- Ba1 Cd1 O8 S2 [P-3c1]: HSE06 atomic volume 15.0 Å^3/atom
- Br2 Pd1 [Pnnm]: r2SCAN+rVV10 atomic volume 26.4 Å^3/atom [observed: Br2 Pd1 (C2/c): volume 27.39 Å³/atom (diffraction)]
- Al2 Hg1 Te4 [I-42m]: rev-vdW-DF2 atomic volume 32.2 Å^3/atom
- Cu3 Mn4 O12 Sr1 [Im-3]: r²SCAN atomic volume 9.4 Å^3/atom
- layered polysilane (SiH): r²SCAN atomic volume 17.4 Å^3/atom [observed: volume 17.15 Å³/atom (diffraction)]
- Pb1 S1 [P2_1/m]: r²SCAN atomic volume 57.6 Å^3/atom [observed: Pb1 S1 (Fm-3m): volume 26.06 Å³/atom (250 K, diffraction)]
- H1 Ta2 [P4_2]: r²SCAN atomic volume 13.0 Å^3/atom
- Mo3 Si2 [P4/mbm], spin-unpolarized: PBE atomic volume 14.4 Å^3/atom